| Formula | Symmetry | System | experiment | Theory | Remark | Result |
|---|---|---|---|---|---|---|
| intermetallic Pt<sub>5</sub>Cu<sub>3</sub>Al<sub>2</sub> | C2/m, no. 12 | zinc replacing platinum (next to 2 Al, 4 Cu and 6 Pt), 6.67% Zn | - | PBEsol | - | density of states within about 0.4 eV of the Fermi energy 0.478 states/eV per atom |
| In<sub>3</sub>As<sub>2</sub>Sb | P3m1, no. 156 | neutral vacancy on the arsenic sublattice (site 1 of 4), 36-atom cell, from the pure elements | - | SevenNet-l3i5+D3(BJ) (machine-learned potential) | - | formation energy E<sub>f</sub> 1.91 eV |
| rutile SnO2 | P42/mnm | - | band gap 3.6 eV (tetragonal) | PBE+D3(BJ) | - | computed band gap E<sub>g</sub> 0.72 eV |
| mercury zinc telluride HgZnTe<sub>2</sub> | R3m, no. 160 | (11-20) surface plane, 4.4 Å film | - | PBE | doubtful: it includes the strain energy of another functional's geometry | E<sub>surf</sub> 0.16 J/m^2 |
| ZrTiSi2 | Pmc21 | - | - | PW91 | - | density of states within about 0.2 eV of the Fermi energy 0.293 states/eV per atom |
| intermetallic MnCoNi<sub>2</sub> | Pmmm, no. 47 | (110) surface plane, 4.1 Å film | - | PBEsol | not the ground state | WF 4.92 eV |
| LiAgSe | P21 | (100) surface, 8.2 Å film | - | PBEsol | - | ionization potential 5.07 eV |
| SmOCl | P4/nmm | (100) surface, 3.9 Å film | - | SevenNet-0 (machine-learned potential) | - | E<sub>surf</sub> 0.40 J/m^2 |
| LaAg2 | Imma | Cd substituting for Ag, 1 in 16 | - | RPBE+D3 | - | density of states within about 0.4 eV of the Fermi energy 0.791 states/eV per atom |
| TiGeO<sub>4</sub> | Cmmm, no. 65 | neutral vacancy on the germanium sublattice, 24-atom cell | - | r2SCAN | - | net μ<sub>spin</sub> per cell 4 μB; maximum local spin moment 0.945 μB |
| 1T-platinum(IV) selenide | P-3m1, no. 164 | isolated sheet, 2 layers | PtSe2 (1T monolayer, P-3m1): band gap 2.0 eV (monolayer, film, 77 K, scanning tunnelling spectroscopy) | LDA | - | computed band gap E<sub>g</sub> 0.18 eV |
| Sb2Te2S | - | sheet | - | PET-MAD-S 1.6 (machine-learned potential) | - | E<sub>f</sub> -0.13 eV/atom |
| ZnSiS<sub>3</sub> | R3m, no. 160 | - | - | PBE+D3(BJ) | - | density of states within about 0.2 eV of the Fermi energy 0.236 states/eV per atom |
| niobium nickel silicide NbNiSi | F-43m, no. 216 | - | - | PBE | - | lattice parameter a 5.668 Å; theoretical density 6.553 g/cm3; mean NN distance 2.454 Å; shortest interatomic distance d<sub>min</sub> 2.454 Å |
| barium strontium silicide Ba<sub>2</sub>SrSi<sub>6</sub> | C2/m, no. 12 | - | - | PBEsol | - | θ<sub>D</sub> from the mean sound velocity 352.4 K |
| Ga<sub>2</sub>NAs | C2/m, no. 12 | - | - | PBEsol | - | shortest interatomic distance d<sub>min</sub> 1.949 Å |
| Sb<sub>2</sub>Se<sub>2</sub>Te | - | isolated sheet, under -1.6% of biaxial strain in its plane | - | HSE06 | doubtful | ionization potential 5.34 eV |
| hafnium cobalt silicide Hf<sub>3</sub>Co<sub>2</sub>Si<sub>3</sub> | Cmcm, no. 63 | - | - | r²SCAN+rVV10 | - | average volume per atom 14.8 Å³/atom |
| cesium tin lead iodide Cs<sub>3</sub>SnPb<sub>2</sub>I<sub>9</sub> | P-3m1, no. 164 | - | - | BLYP+D3 | doubtful: the cell and its end members may not have kept one structure | ΔH<sub>mix</sub> relative to CsSnI<sub>3</sub> (Pm-3m) and CsPbI<sub>3</sub> (Pm-3m) 0.242 meV atom⁻¹ |
| intermetallic Mn<sub>2</sub>Fe<sub>2</sub>Co | Cm, no. 8 | - | - | PBEsol | - | density of states within about 0.2 eV of the Fermi energy 1.477 states/eV per atom; spin polarization near the Fermi level -10.78 %; maximum local spin moment 1.032 μB |
| magnesium cadmium lead oxide MgCd<sub>3</sub>Pb<sub>2</sub>O<sub>8</sub> | R-3m, no. 166 | - | - | PBE+D3(BJ) | - | computed band gap E<sub>g</sub> 0.00 eV |
| Ag<sub>2</sub>SbPS<sub>6</sub> | Cm, no. 8 | - | - | MS2 | - | hole effective mass m<sub>h</sub>* harmonically averaged over directions 1.761 m₀ |
| scandium monogermanide (ScGe) | Cmcm, no. 63 | - | - | PW91 | - | density of states within about 0.2 eV of the Fermi energy 0.510 states/eV per atom; average v<sub>F</sub> 4.325 10⁵ m/s |
| BiSbSeTe2 | C2/m | - | - | PBE+D3(BJ) | - | average volume per atom 30.8 Å³/atom |
| wurtzite gallium mononitride | - | tantalum replacing gallium, under +0.75% of biaxial strain in the (0001) plane, 1 in 18 | undoped GaN (hexagonal, P63mc): band gap 3.5 eV (0 K) | r2SCAN | doubtful: the moment doesn't fit the electron count, so bands are partly filled on this k-mesh | computed width of the largest electronic gap close to E<sub>F</sub> 2.155 eV; computed occupied-unoccupied gap 0.000 eV |
| TiNbSiGe | Cm, no. 8 | neutral vacancy on the titanium sublattice, 32-atom cell | - | r2SCAN | - | average outward relaxation of the first-neighbor shell around the defect -0.076 Å; maximum host-atom displacement Δr<sub>max</sub> 0.346 Å |
| intermetallic IrNiGaBi | Pmn2<sub>1</sub>, no. 31 | (100) surface plane, 7.8 Å film | - | PBEsol | - | density of states within about 0.2 eV of the Fermi energy 0.576 states/eV per atom |
| strontium cadmium phosphide SrCd<sub>2</sub>P<sub>2</sub> | P-3m1, no. 164 | (0001) surface plane, 22.0 Å film | - | HSE06@PBE | - | E<sub>vac</sub> − E<sub>CBM</sub> 3.25 eV |
| CrFeNiCu | P4mm | (110) surface, 3.4 Å film | - | PBE | - | WF 4.55 eV |
| ε-GaTe | P-6m2 | P substituting for Te (site 1 of 2), 1 in 16 | - | PBEsol+D3 | doubtful | net μ<sub>spin</sub> per cell 0.000 μB; maximum local spin moment 0.000 μB |
| CaAsTe<sub>3</sub> | R-3, no. 148 | isolated sheet, 2 layers | - | r²SCAN+D4 | - | computed band gap E<sub>g</sub> 1.26 eV |
| LiZr2Sb3 | P-4m2 | - | - | SCAN | - | density of states within about 0.4 eV of the Fermi energy 0.464 states/eV per atom |